{"compound": "Ti2CS2", "space_group": "I4/mmm", "system": "at 2 GPa", "method": "PBE+D3(BJ)", "unit-cell parameter a [Å]": 4.038, "c [Å]": 9.721, "mass density [g/cc]": 3.600, "average nearest-neighbour interatomic distance [Å]": 2.220, "shortest C–X distance (X in the first shell) [Å]": 2.019, "maximum first-shell bond length around carbon [Å]": 2.019}
{"compound": "In2B2N3As", "space_group": "Cm", "method": "PBE", "unit-cell parameter a [Å]": 12.13, "length of lattice vector b [Å]": 3.366, "c [Å]": 5.610, "mass density [g/cc]": 5.890, "average nearest-neighbour interatomic distance [Å]": 1.756, "interaxial angle β in the conventional cell [deg]": 115.0}
{"compound": "CrVCN", "space_group": "R3m", "system": "at 5 GPa", "method": "PBE", "unit-cell parameter a [Å]": 2.929, "c [Å]": 14.05, "mass density [g/cc]": 6.154, "average nearest-neighbour interatomic distance [Å]": 2.024, "mean bond length between the V site and its 6 nearest neighbours [Å]": 2.062}
{"compound": "TiWS4", "space_group": "Imma", "system": "at 10 GPa", "method": "r²SCAN", "unit-cell parameter a [Å]": 6.423, "length of lattice vector b [Å]": 6.713, "c [Å]": 9.246, "mass density [g/cc]": 5.997, "average nearest-neighbour interatomic distance [Å]": 2.380, "shortest S–X distance (X in the first shell) [Å]": 2.379}
{"compound": "SnHfSe2Te2", "space_group": "Pm", "system": "-2.4% biaxial strain in the (100) plane", "method": "r2SCAN+D3(BJ)", "unit-cell parameter a [Å]": 6.724, "length of lattice vector b [Å]": 3.739, "c [Å]": 6.817, "mass density [g/cc]": 6.883, "average nearest-neighbour interatomic distance [Å]": 2.715, "shortest Te–X distance (X in the first shell) [Å]": 2.870}
{"compound": "MoHfO5", "space_group": "C2", "method": "PBEsol", "unit-cell parameter a [Å]": 12.88, "length of lattice vector b [Å]": 4.875, "c [Å]": 5.555, "mass density [g/cc]": 6.921, "average nearest-neighbour interatomic distance [Å]": 1.875, "interaxial angle β in the conventional cell [deg]": 102.8}
{"compound": "CuSrP", "space_group": "P63/mmc", "method": "PBEsol", "unit-cell parameter a [Å]": 4.059, "c [Å]": 8.422, "mass density [g/cc]": 5.033, "average nearest-neighbour interatomic distance [Å]": 2.613, "experiment": "a = 4.146, c = 8.376 Å (X-ray diffraction)"}
{"compound": "Ta2O5", "space_group": "Pmmn", "system": "+0.75% biaxial strain in the (100) plane", "method": "PBE", "unit-cell parameter a [Å]": 3.847, "length of lattice vector b [Å]": 13.22, "c [Å]": 3.934, "mass density [g/cc]": 7.331, "average nearest-neighbour interatomic distance [Å]": 1.914, "shortest O–X distance (X in the first shell) [Å]": 1.868, "experiment": "unstrained Ta2O5 (rhombic): density = 8.2 g/cm³"}
{"compound": "Zr4O7Te", "space_group": "Pmm2", "system": "-1.2% uniaxial strain along [010]", "method": "PBEsol", "unit-cell parameter a [Å]": 3.515, "length of lattice vector b [Å]": 3.723, "c [Å]": 12.80, "mass density [g/cc]": 5.991, "average nearest-neighbour interatomic distance [Å]": 2.103, "shortest O–X distance (X in the first shell) [Å]": 1.981}
{"compound": "MgCd4SSe4", "space_group": "Imm2", "method": "PBEsol", "unit-cell parameter a [Å]": 4.257, "length of lattice vector b [Å]": 4.260, "c [Å]": 29.81, "mass density [g/cc]": 5.048, "average nearest-neighbour interatomic distance [Å]": 2.584}
{"compound": "GeSSe", "space_group": "P3m1", "method": "PBE+D3(BJ)", "unit-cell parameter a [Å]": 3.506, "c [Å]": 5.857, "mass density [g/cc]": 4.893, "average nearest-neighbour interatomic distance [Å]": 2.480, "experiment": "GeSSe (β): density = 3.6 g/cm³ (phase obtained by shock compression)"}
{"compound": "BiSbTe2", "space_group": "P3m1", "method": "PBE+D3(BJ)", "unit-cell parameter a [Å]": 4.355, "c [Å]": 23.73, "mass density [g/cc]": 7.489, "average nearest-neighbour interatomic distance [Å]": 3.061}